DFT results

| crystal | space group | experiment | theory | remark | result |
|---|---|---|---|---|---|
| Pt₂P₃N | P2₁, No. 4 | - | r²SCAN | - | lowest zone-centre optic mode frequency (negative when imaginary) 116.1 cm^-1 |
| Heusler MnCo₂Sn | - | volume = 13.57 Å³/atom (diffraction) | HSE12s | doubtful | mean atomic volume 16.1 A^3/atom |